Calculated properties

BaPtSb2 (P2/m) | r2SCAN meta-GGA | resistivity at 300 K: 33 μΩ cm
ZrReSn2S8 (C2/m) | GAM | energy of formation: -0.3 eV per atom
La4Zn4As3P (Imm2) | r2SCAN meta-GGA | mean distance from P to its 3 nearest neighbours: 2.371 Å
Al5AsSb4 (R3m), under biaxial strain of -0.8% in the (0001) plane | r2SCAN meta-GGA | lowest optical phonon at the zone centre (negative if imaginary): 40.48 cm⁻¹ | mean lattice thermal conductivity at 300 K: 36.46 W/(m K) | lattice thermal conductivity across the c axis at 300 K: 40.41 W/(m K) | mean lattice thermal conductivity at 300 K with a single isotope of each element: 37.37 W/(m K)
YInSe3 (R3c) | r2SCAN meta-GGA | lattice constant a: 7.091 Å | lattice constant c: 18.96 Å | density: 5.319 g/cm³ | mean distance to the nearest neighbour: 2.725 Å | mean distance from Se to its 4 nearest neighbours: 2.828 Å
HfSiCSn (P3m1), lattice parameters set to GeSiCSn values | r2SCAN meta-GGA | density of states within about 0.2 eV of the Fermi level: 0.147 states/eV per atom
Sr3PbSe4 (P4/mmm), under biaxial strain of +0.5% in the (001) plane | DFT (PBEsol) | energy relative to the unstrained cell: 0.560 meV/atom | mean in-plane stress, positive in tension: 0.602 GPa
MnFe2Ni3 (P4/mmm) | PBEsol+SOC | net moment: 1.8 μB per atom
Zr2HfNbSe8 (C2/m), -1% biaxial strain in the (100) plane | r²SCAN+rVV10 | density of states within about 0.4 eV of the Fermi level: 0.330 states/eV per atom | energy relative to the unstrained cell: 1.429 meV/atom | mean in-plane stress, positive in tension: -0.961 GPa
YCrO3 (R-3c) | HSE06 hybrid DFT (remark: not the ground state) | largest spin moment on one atom: 2.409 μB [expt.: YCrO3 (Pnma): ordered moment 2.45 μB (for Cr, at 12 K, by neutron diffraction, on a powder)]
MgCd2HgS4 (I-42m) | r²SCAN+D4 (remark: doubtful: it includes the strain energy of another functional's geometry) | energy of formation: -0.9 eV per atom
Cu3Au-type TiPt3, +1% [111] uniaxial strain | EAM (force field) (remark: without LO-TO splitting) | top optical phonon: 242 cm⁻¹
Sb2Se2ICl (C2/m) | MACE-MPA-0+D3(BJ) (machine-learned potential) | shear modulus (Hill average): 8.28 GPa | Young's modulus (Hill average): 21.68 GPa | highest zone-centre vibration of the computed cell: 226.1 cm⁻¹ | energy of mixing from SbSeCl and SbSeI in the R-3m structure: 2.794 meV/atom | Poisson's ratio (Hill average): 0.309
CaLaPdCu (F-43m) | PET-OMAD-S (machine-learned potential) | volume: 22 Å³ per atom
BaAuGa2Si (I4mm) | PET-OMat-S (machine-learned potential) | bulk modulus: 54 GPa
Mg2SnHg3Se3Te3 (Cm) | PET-MAD-S 1.6 (machine-learned potential) | lowest optical phonon at the zone centre (negative if imaginary): 24.97 cm⁻¹
MnNi3 (R-3m) | AM05 | density of states within about 0.4 eV of the Fermi level: 1.235 states/eV per atom | spin polarisation near the Fermi level: 9.88 % | largest spin moment on one atom: 3.153 μB [expt.: MnNi3 (alloy, Pm-3m): ordered moment 3.2 μB (for Mn, Neutron diffraction)]
SrLaAg2Sb2 (P-3m1) | r²SCAN+rVV10 | energy of formation: -0.9 eV per atom
PdNb2S4Se2 (C2/m), -1% [010] uniaxial strain | r²SCAN+D3(BJ) (remark: without LO-TO splitting) | top optical phonon: 383 cm⁻¹
TeO2 (C2), under biaxial strain of -3% in the (100) plane | r2SCAN meta-GGA | volume: 16 Å³ per atom [expt.: unstrained TeO2 (P41212): volume 14.70 Å³/atom (diffraction)]
Mg2ZrTiO6 (C2/m) | SevenNet-0 (machine-learned potential) | lowest optical phonon at the zone centre (negative if imaginary): -152.3 cm⁻¹
Pd2Ni4ZnCd5 (I4/mmm), under 1.5 GPa pressure | PET-OMAD-S (machine-learned potential) (remark: without LO-TO splitting) | top optical phonon: 237 cm⁻¹
Sc4NbTe4 (C2/m) | DFT (PBEsol) | volume: 25 Å³ per atom
Mg3ZnO4 (P-6m2), at 3 GPa | WC | computed smallest direct gap: 2.810 eV
MgSn2Se3 (P-3m1) | r2SCAN meta-GGA | density: 5.466 g/cm³ | mean distance to the nearest neighbour: 2.894 Å | lattice constant a: 4.135 Å | lattice constant c: 10.23 Å | mean distance from the Mg site to its 6 nearest neighbours: 2.804 Å
LaCrO3 (R-3c) | HSE06 hybrid DFT (remark: not the ground state) | volume: 12 Å³ per atom [expt.: volume 11.79 Å³/atom (diffraction)]
2H-WS2, +2.25% shear, axes [0001] and [1-100] | PET-MAD-S 1.6+D3(BJ) (machine-learned potential) (remark: without LO-TO splitting) | top optical phonon: 424 cm⁻¹ [expt.: unstrained WS2 (P63/mmc): highest zone-centre phonon 438.3 cm⁻¹ (powder, 300 K, infrared reflectance)]
LaYCo2Ge2Si4 (Amm2) | DFT (PBEsol) | bulk modulus: 123 GPa
MgNiO2 (Pmmm), under uniaxial strain of -4.5% in the [001] direction, other dimensions fixed | DD-RSH-CAM | net moment: 0.0 μB per atom
TaNbO2I6 (Cm) | DFT (PBEsol) (remark: doubtful: it includes the strain energy of another functional's geometry) | energy of formation: -1.3 eV per atom
SrCaGe2Se4 (P2/m), under biaxial strain of -1.2% in the (001) plane | PET-OMat-S (machine-learned potential) | energy relative to the unstrained cell: 1.906 meV/atom | mean in-plane stress, positive in tension: -0.980 GPa
FeNi4 (Immm), -1.5% biaxial strain in the (100) plane | DFT (PBEsol) (remark: without LO-TO splitting) | top optical phonon: 294 cm⁻¹